DFT results

C₂H₇N₃O₂ (#2) by rVV10 (remark: doubtful: two programs disagree under rVV10) -> harmonic mean of the directional hole effective masses 3.943 mₑ
LiZnSeH (#166) by PBEsol+D3(BJ) -> average volume per atom 14.7 Å3/atom
Co₃Cu₃Sn₂ intermetallic (#47), uniaxially strained by +2% along [010] by MACE-MPA-0 (machine-learned potential) -> total energy per atom referenced to zero strain 1.178 meV atom⁻¹, uniaxial tensile stress (negative in compression) 1.372 GPa
ordered Mg₀.₅Hg₀.₂₅Zn₀.₂₅Se₀.₂₅Te₀.₇₅ (#1) by GGA-PBEsol -> harmonic mean of the directional hole effective masses 0.230 mₑ, relative energy vs. Pmm2 ordering -11.39 meV atom⁻¹
Pb4SnSe2Te3 (R-3m) by GFN1-xTB (tight binding) -> average volume per atom 27.5 Å3/atom
NbTaInC (P-3m1) by SevenNet-l3i5 (machine-learned potential) -> elastic stiffness constant C44 55.17 GPa, νH 0.338, polycrystalline longitudinal sound velocity 4.814 km/s, isotropic aggregate VS 2.380 km/s, Debye temperature from elastic wave velocities 315.7 K
Ir₃Mg₄ intermetallic (#166) by r²SCAN (remark: doubtful: it relaxed to a cell whose proportions differ from the given one's by over 8%) -> computed E_gap 0.00 eV
zinc indium sulfide (Zn₅In₂S₈) (#119), uniaxially strained by +0.8% along [110] by HSE -> computed minimum vertical band gap 2.641 eV, harmonic mean of the directional hole effective masses 0.622 mₑ, total energy per atom referenced to zero strain -0.368 meV atom⁻¹, uniaxial tensile stress (negative in compression) 0.386 GPa [experiment: unstrained Zn5In2S8 (P3m1): band gap 2.88 eV (powder, diffuse reflectance)]
ordered Sn₀.₄Ge₀.₆S₀.₂Se₀.₈ (#160), +2.4% (101̄0) biaxial strain by mBEEF -> computed E_gap 0.30 eV
ordered In₀.₅Ga₀.₅Te₀.₅S₀.₅ (#160), Cm ordering, 100% unlike pairs by r²SCAN+D3(BJ) -> average volume per atom 28.4 Å3/atom
HoCo3B2 (P6/mmm) by MGGAC -> maximum site-projected spin moment 3.674 Bohr magnetons [experiment: HoCo3B2 (phase not stated): ordered moment 5.08 μB (for Ho, 4.5 K, neutron diffraction)]
Co3Ni3Cu2 (Pmn21), +2.25% shear strain between [010] and [100] by GGA-PBEsol -> net spin moment 0.82 Bohr magnetons per atom